We ran VASP (PBEsol with hybrid band edges) on ZnTe with 10% ZnSe, doped with 10^20.3 cm⁻³ P, grown at 1000 °C with anion share 0.4 and found that its log₁₀ of the free-hole density nh in cm⁻³ is 20.10, its log10 of the number of compensating elementary charges per cm³ is 19.77 and its dopant supersaturation is 0.580 eV.

We ran r2SCAN+rVV10 on orthorhombic GeI3In (space group Pna21) and found that its cell volume per atom is 37.1 Å^3/atom.

When hexagonal As4ILiO6 (space group P6/mmm) is calculated with r2SCAN+rVV10, the total magnetic moment per atom is 0.00 Bohr magnetons per atom.

When orthorhombic CsLaTe3Zn (space group Cmcm) is calculated with DFT-HSE06, the calculated Eg^dir is 2.29 eV. When CsLaTe3Zn (Cmcm) is measured, the band gap is 2.12 eV (orthorhombic, approximate).

We ran DFT-r2SCAN on Ba2HIO6 (space group Cm) and found that its formation energy from the elements is -1.76 eV atom⁻¹.

When BaMgAg2 (space group Cmcm) is calculated with DFT-r2SCAN, the total magnetic moment per atom is 0.00 Bohr magnetons per atom.

We ran DFT-r2SCAN on trigonal NiPtSb2 (space group P-3m1) and found that its cell volume per atom is 19.0 Å^3/atom.

When rock-salt zirconium nitride is calculated with r2SCAN+rVV10, the calculated density is 7.29 g/cm³, the E_coh is 7.41 eV atom⁻¹ and the total density of states (TDOS) at EF is 0.32 per eV per atom. Experimentally, ZrN (Fm-3m) has a density of 7.349 g/cm³ (NaCl type, X-ray density) and a cohesive energy of 335 kcal/mol.

We ran r2SCAN+rVV10 on tetragonal C2La2O (space group P4/nmm) and found that its surface energy γ of the lowest-energy face in its most stable termination is 0.68 J/m^2 and its work function of the most stable termination of the lowest-energy surface is 2.78 eV.

We ran DFT-r2SCAN on CrB-type HfAl (space group Cmcm) and found that its calculated density is 9.09 g/cm³, its ΔE vs. competing phases is 20 meV/atom, its E_coh is 5.43 eV atom⁻¹ and its total density of states (TDOS) at EF is 0.51 per eV per atom. Experiment gives it a density of 9.042 g/cm³ (X-ray).

When MgCoGe (space group P4/nmm) is calculated with DFT-r2SCAN, the calculated density is 5.69 g/cm³, the ΔE vs. competing phases is -1 meV/atom, the E_coh is 3.65 eV atom⁻¹ and the total density of states (TDOS) at EF is 0.41 per eV per atom.

We ran HSE06, with the vacuum from r2SCAN+rVV10 on the (010) surface of CuAlTe2 (space group Pmc21) and found that its ionisation energy calculated with HSE06 is 5.07 eV and its electron affinity χ calculated with HSE06 is 3.33 eV.

When CuSe (space group P4/nmm) is calculated with DFT-r2SCAN, the cell volume per atom is 19.6 Å^3/atom. In experiments on CuSe (P63/mmc), the volume is 19.31 Å³/atom (diffraction).

We ran DFT-r2SCAN on tetragonal Cd2Zr (space group I4/mmm) (remark: the magnetic order is undecided) and found that its site magnetic moment (max.) is 0.18 μ_B, its Js is 0.00 T, its magnitude of the spin polarisation of the Fermi-level density of states is 0.0 % and its energy of the lowest non-ferromagnetic order relative to the ferromagnetic state is -2 meV per magnetic atom.

We ran HSE06 momentum matrix elements and transition energies on the Mg-As defect in Al8Ga28N36 and found that its radiative capture coefficient for electrons is 0.564 10⁻¹³ cm³/s.

When orthorhombic Au2ClI (space group Cmme) is calculated with r2SCAN+rVV10, the total magnetic moment per atom is 0.00 Bohr magnetons per atom.

We ran r2SCAN+rVV10 on rhombohedral PtSe (space group R-3m) and found that its energy of exfoliation is 40.4 meV/Å^2 and its exfoliation energy without dispersion correction is 16.9 meV/Å^2.

When Ba2LuTaO6 (space group Fm-3m) is calculated with DFT-r2SCAN, the ε(0) is 37.9.

When Bi2CuFeO6 (space group R3) is calculated with DFT-r2SCAN, the calculated E_gap is 0.16 eV.

When orthorhombic Ba2Br6Sr (space group Immm) is calculated with r2SCAN+rVV10, the formation energy from the elements is -2.49 eV atom⁻¹.

When tetragonal MgNi2Tb2 (space group P4/mbm) is calculated with DFT-r2SCAN, the formation energy from the elements is -0.34 eV atom⁻¹.

When a (103)-oriented tetragonal Ge2Ni2Sr surface (space group I4/mmm) is calculated with RPBE, the ΔE_H (RPBE) is 0.13 eV, the ΔE_N (RPBE) is 0.85 eV and the RPBE adsorption energy difference E_ads(H) − E_ads(N) is -0.73 eV.

When a (310)-oriented cubic La3N4Th surface (space group Pm-3m) is calculated with DFT-PBE, the surface energy γ is 0.82 J/m^2.

We ran r2SCAN+rVV10 on cubic BiCaPd (space group F-43m) and found that its total magnetic moment per atom is 0.00 Bohr magnetons per atom.